Computed values

Compound  Symmetry  Case  Functional  Remark  Result  lab value
MgZn3O4  P3m1  (0001) plane strained biaxially by +2%, remaining dimensions unchanged  PET-OMat-S+D3(BJ) (machine-learned potential)  -  energy relative to the unstrained cell 8.596 meV/atom; mean in-plane stress, positive in tension 5.541 GPa  -
cubic barium metatitanate  Pm-3m  (110) plane strained biaxially by -0.75%  PET-OMat-S (machine-learned potential)  -  energy relative to the unstrained cell 1.606 meV/atom; mean in-plane stress, positive in tension -2.659 GPa  -
B2 MgAg  -  -  SevenNet-0 (machine-learned potential)  -  shear modulus (Hill average) 11.91 GPa; Young's modulus (Hill average) 33.47 GPa; elastic constant C11 62.84 GPa; elastic constant C12 57.22 GPa; elastic constant C44 27.65 GPa  C11 = 83.8 GPa (single crystal, 300 K, ultrasonic pulse-echo), C12 = 56 GPa (B2, single crystal, 298 K), C44 = 48 GPa (B2, single crystal, 298 K)
Mn3Ni3Sn2  Amm2  (001) plane strained biaxially by +2.4%  vdW-DF-C09  -  density of states within about 0.2 eV of the Fermi level 0.906 states/eV per atom; spin polarisation near the Fermi level -13.26 %; largest spin moment on one atom 2.263 μB  -
Ni2CoInBi  P3m1  -  DFT-PBEsol  -  density 9.725 g/cm³; mean distance to the nearest neighbour 2.467 Å; lattice constant a 4.007 Å; lattice constant c 6.141 Å; mean distance from the Co site to its 12 nearest neighbours 2.723 Å  -
ScPb2NbO6  Pmm2  -3% biaxial strain in the (010) plane  DFT-r2SCAN  doubtful  mean electron mass 1.12 m_e  -
zincblende magnesium selenide  -  -  MACE-MPA-0 (machine-learned potential)  -  shear modulus (Hill average) 19.03 GPa; Young's modulus (Hill average) 50.64 GPa; elastic constant C11 65.10 GPa; elastic constant C12 42.09 GPa; elastic constant C44 26.67 GPa  -
IrCo  R-3m  (11-20) plane strained biaxially by -0.8%  SevenNet-l3i5 (machine-learned potential)  -  volume 12.6 Å³/atom  -
GaAl2N3  Cm  (001) plane strained biaxially by -1%  MACE-MPA-0 (machine-learned potential)  -  energy relative to the unstrained cell 2.339 meV/atom; mean in-plane stress, positive in tension -3.448 GPa  -
Au2Ni3Sn2  C2/m  -  revPBE  doubtful: it includes the strain energy of another functional's geometry  energy of formation 0.11 eV/atom  -
LaYSc2O6  P4/mmm  -  DFT-PBE  -  density 5.204 g/cm³; mean distance to the nearest neighbour 2.186 Å; lattice constant a 5.717 Å; lattice constant c 4.040 Å; mean distance from the Sc site to its 6 nearest neighbours 2.021 Å  -
HfZrGe2O8  I-4  -1.5% biaxial strain in the (001) plane  HSE06@PBE  -  calculated band gap 5.96 eV  -